Simulation summary

| formula | symmetry | case | theory | remark | result | lab value |
|---|---|---|---|---|---|---|
| trigonal SnW2S6 | P3m1, trigonal | - | r2SCAN+D3(BJ) | - | N(E) within ~0.2 eV of EF 0.045 states/eV per atom | - |
| triclinic C10H34N4Na2O22P4 | P-1, triclinic | - | HSE06+D3 | doubtful: the cell isn't fully relaxed | computed bandgap 5.66 eV | - |
| tetragonal WNa4O5 | I4, tetragonal | - | DSH | - | computed bandgap 7.42 eV | - |
| orthorhombic MnNa2S2 | Ibam, orthorhombic | - | r²SCAN | not the ground state | conduction-band effective mass 1.83 mₑ | - |
| monoclinic MnAg2MgO4 | P2/m, monoclinic | -0.75% biaxial strain in the (001) plane | PBEsol+DMFT | - | largest long-lived d-shell local moment in the paramagnetic state 2.982 Bohr magnetons; highest instantaneous on-site magnetic moment of the d electrons 3.176 Bohr magnetons | - |
| monoclinic ScYN2 | C2, monoclinic | - | SCAN | doubtful: it includes the strain energy of another functional's geometry | ΔHf -2.07 eV atom⁻¹ | - |
| cubic ordered Mg0.25Hg0.75S | P-43m, cubic | - | r²SCAN | - | conduction-band effective mass 0.10 mₑ | - |
| orthorhombic MnB4 | Immm, orthorhombic | - | PET-OMat-S (machine-learned potential) | - | cell volume per atom 7.3 Å^3/atom | MnB4 (C2/m): volume 7.33 Å³/atom (diffraction) |
| cubic ordered LiCd0.5Mg0.5 | F-43m, cubic | - | r²SCAN | without LO-TO splitting | highest phonon wavenumber at q = 0 (without LO–TO splitting) 336 cm⁻¹ | - |
| tetragonal ordered Zr0.5Ti0.5Co | P42/mmc, tetragonal | - | r²SCAN | - | N(E) within ~0.4 eV of EF 0.618 states/eV per atom; near-EF spin polarization 58.56 %; largest atomic spin magnetic moment 1.432 Bohr magnetons; energy relative to the ordered Fm-3m structure 1.888 meV/atom | - |
| orthorhombic C4H6N2S2Sn | Pmmn, orthorhombic | - | r2SCAN+rVV10+SOC | - | conduction-band effective mass 1.22 mₑ | - |
| CrOCl | - | sheet, -0.5% uniaxial strain in its plane, at right angles to a shortest lattice vector | r²SCAN | - | lattice parameter a 3.193 angstrom; unit-cell edge length b 3.849 angstrom; average distance from each atom to its closest neighbor 2.091 angstrom; geometric thickness (center to center of the outermost atoms) 5.078 angstrom; shortest Cl–X distance (X in the first shell) 2.325 angstrom; first-shell Cl bond distance (max.) 2.325 angstrom | - |
| tetragonal PbHgCu2S4 | I-42m, tetragonal | - | r²SCAN | - | N(E) within ~0.2 eV of EF 0.234 states/eV per atom | - |
| tetragonal VRu2O6 | P42/mnm, tetragonal | - | r²SCAN | - | lattice parameter a 4.595 angstrom; c-axis length 8.644 angstrom; density ρ 6.352 g/cm3; average distance from each atom to its closest neighbor 1.903 angstrom | - |
| hexagonal Co3Mn2Si | P63/mmc, hexagonal | - | MACE-MPA-0 (machine-learned potential) | - | cell volume per atom 11.7 Å^3/atom | - |
| GaAl4N2P3 | I-4m2 | -0.5% uniaxial strain along [001] | PBEsol | - | cell volume per atom 15.7 Å^3/atom | - |
| RhNiCu2Al4 | Imm2 | - | PBEsol | - | cell volume per atom 12.7 Å^3/atom | - |
| Na2UO4 | Pbam | +3% shear strain between [010] and [100] | LDA | - | computed smallest valence-to-conduction band gap at the same k-point 1.924 eV | - |
| rhombohedral Pd2Ir7La3 | R-3m, rhombohedral | - | LDA | doubtful: it includes the strain energy of another functional's geometry | ΔHf -0.55 eV atom⁻¹ | - |
| monoclinic NbBiCa2O6 | C2/m, monoclinic | - | OFR2 | - | ΔHf -2.55 eV atom⁻¹ | - |
| tetragonal ordered Cs0.5Rb0.5F2 | I41/amd, tetragonal | - | HSE06 | doubtful: it includes the strain energy of another functional's geometry | ΔHf -1.55 eV atom⁻¹ | - |
| tetragonal IrPb2O4 | P4/mmm, tetragonal | - | vdW-DF2 | - | N(E) within ~0.4 eV of EF 0.784 states/eV per atom | - |
| orthorhombic ordered Ba0.5Ca0.5TiO3 | Pmm2, orthorhombic | +1.2% biaxial strain in the (100) plane | evGW@r2SCAN | - | computed smallest valence-to-conduction band gap at the same k-point 5.504 eV | - |
| orthorhombic AlIr6Zn5 | Immm, orthorhombic | +1% uniaxial strain along [100] | r²SCAN | - | first-shell Ir bond distance (max.) 2.620 angstrom; mean transverse strain ε_trans -0.289 % | - |
| CsHgAlP2 | C2/m | - | PBEsol | without LO-TO splitting | highest phonon wavenumber at q = 0 (without LO–TO splitting) 425 cm⁻¹ | - |
| Ge3TeSeS4 | - | sheet | rSCAN | - | hole effective mass mh* harmonically averaged over directions 0.402 mₑ | - |
| LiNbO3-type ZnSnO3 | R3c | - | HSE06 | - | computed smallest valence-to-conduction band gap at the same k-point 3.030 eV | band gap 3.4 eV |
| rhombohedral AlGaInScSe6 | R3, rhombohedral | - | MS1 | - | computed smallest valence-to-conduction band gap at the same k-point 1.559 eV | - |
| orthorhombic AuV2Ta6 | Immm, orthorhombic | - | r²SCAN | - | density ρ 15.08 g/cm3; average distance from each atom to its closest neighbor 2.768 angstrom; lattice parameter a 3.371 angstrom; unit-cell edge length b 9.456 angstrom; c-axis length 9.569 angstrom; ⟨d⟩ from the Au site to its 14 NNs 3.015 angstrom | - |
| Hf5Ga2C3 | R-3m | - | TM | - | N(E) within ~0.2 eV of EF 0.261 states/eV per atom | - |
| tetragonal CdSrK2Sb2 | P-4m2, tetragonal | - | LDA | doubtful: it includes the strain energy of another functional's geometry | ΔHf -0.59 eV atom⁻¹ | - |
| tetragonal WCu2MgN4 | I-42m, tetragonal | +1.5% uniaxial strain along [100] | PBEsol | - | cell volume per atom 11.9 Å^3/atom | - |